First-principles data

formula	symmetry	case	lab value	method	remark	result
K₂CuNiF₆ (potassium copper nickel fluoride)	I4/mmm	-	-	DFT-PBEsol	-	highest spin magnetic moment among all atomic sites 1.337 Bohr magnetons
MnBiO₄ (manganese bismuth oxide)	I4₁/amd	(110) surface, 10.2 Å film	-	DFT (LDA)	-	highest spin magnetic moment among all atomic sites 2.091 Bohr magnetons
Sr4CrFeO6	C2/m	-	-	DFT-PBEsol	not the ground state	highest spin magnetic moment among all atomic sites 2.953 Bohr magnetons
PaCl4	I41/amd	(001) surface, 9.4 Å film	-	DFT-HSE06	-	highest spin magnetic moment among all atomic sites 0.912 Bohr magnetons
CdMn₂Br₆ (cadmium manganese bromide)	P3̄1m	atomically thin sheet, 2 layers	-	LAK	-	highest spin magnetic moment among all atomic sites 4.520 Bohr magnetons
MnAu₉Ag₂ intermetallic	P4/mmm	-	-	DFT-HSE06	not the ground state	highest spin magnetic moment among all atomic sites 4.473 Bohr magnetons
MgMnF₄ (magnesium manganese fluoride)	C2/c	(001) surface, 7.3 Å film	-	HISS	-	highest spin magnetic moment among all atomic sites 4.376 Bohr magnetons
cubic perovskite cesium strontium trifluoride	-	sulfur-for-fluorine substitution (SF), 1 in 21	-	DFT-HSE06	doubtful: two programs disagree under PBEsol	highest spin magnetic moment among all atomic sites 0.789 Bohr magnetons
Rb2Mn3O4	P-1	-	-	PBEsol+U	not the ground state	highest spin magnetic moment among all atomic sites 4.669 Bohr magnetons
Y2NiF8	C2/m	(110) surface, 11.0 Å film	-	DFT-r2SCAN	-	highest spin magnetic moment among all atomic sites 1.751 Bohr magnetons
MnBiVO₅ (manganese bismuth vanadium oxide)	P1	-	-	DFT-r2SCAN	-	highest spin magnetic moment among all atomic sites 4.240 Bohr magnetons
Rb₃Mn₂Br₇ (rubidium manganese bromide)	I4/mmm	neutral bromine monovacancy (VBr) (site 1 of 3), 24-atom cell	-	DFT-PBEsol	not the ground state	highest spin magnetic moment among all atomic sites 4.295 Bohr magnetons
barium orthovanadate	R3̄m	zirconium-for-barium substitution (Zr(Ba)) (6-fold site), 16.7% Zr	-	vdW-DF2	doubtful: the cells may differ in a second way, such as a distortion that only some of them made, so their differences needn't come from the stated change	highest spin magnetic moment among all atomic sites 1.762 Bohr magnetons
wolframite nickel tungsten oxide	-	-	ordered moment = 2.25 μB (for Ni, by neutron diffraction, on a single crystal)	DFT-PBEsol	not the ground state	highest spin magnetic moment among all atomic sites 1.499 Bohr magnetons
BaVF₆ (barium vanadium fluoride)	R3̄	(112̄0) surface, 3.7 Å film	-	r²SCAN+SOC	-	highest spin magnetic moment among all atomic sites 0.967 Bohr magnetons; highest atom-resolved orbital moment m_L in absolute value 0.006 Bohr magnetons
vanadium(IV) telluride	R3m	atomically thin sheet, 4 layers	-	r²SCAN+D3(BJ)	-	highest spin magnetic moment among all atomic sites 1.240 Bohr magnetons